Calculated properties

## fcc Co, +1.5% [111] uniaxial strain
WC results
electronic density of states near the Fermi level (within about 0.2 eV): 1.127 states/eV per atom
average Fermi velocity: 3.847 10⁵ m/s
electron spin polarization in an energy window around E$_{F}$: -73.57 %
highest spin magnetic moment among all atomic sites: 1.736 μ_B
strain energy: 2.714 meV/atom
uniaxial normal stress (compression negative): 5.989 GPa
measured: Co (cubic close-packed (fcc), nanocrystalline, Fm-3m): ordered moment = 1.8 μB (film, 21.6 nm, for Co, 300 K, SQUID magnetometry)

## monoclinic HfPtS$_{4}$ (P2/m, monoclinic), -0.8% [001] uniaxial strain
GW (G0W0@PBE) results
remark: doubtful: the step to a band edge, which was taken from another method's bands, may not hold here
calculated band gap: 1.34 eV

## cubic BP, (110) biaxial strain, ε = -2.4%
MACE-MPA-0 (machine-learned potential) results
atomic volume: 11.2 A^3/atom
measured: unstrained BP (F-43m): volume = 11.68 Å³/atom (diffraction)

## GaP
DFT (PBEsol) results
remark: without LO-TO splitting
ω$_{max}$(Γ): 355 cm^-1
measured: highest zone-centre phonon = 364.2 cm⁻¹ (far-infrared ellipsometry)

## rhombohedral Bi$_{2}$GeSe$_{2}$Te$_{2}$ (R3m, rhombohedral)
r2SCAN+rVV10 results
calculated band gap: 0.00 eV

## cubic MoRuSi (F$\bar{4}$3m, cubic)
DFT (PBEsol) results
atomic volume: 15.9 A^3/atom

## HfTiO4 (Pmn21)
DFT (PBE) results
conduction-band effective mass: 1.09 m0

## ZnSiN2 (R-3m)
PBE+D3 results
compression modulus: 241 GPa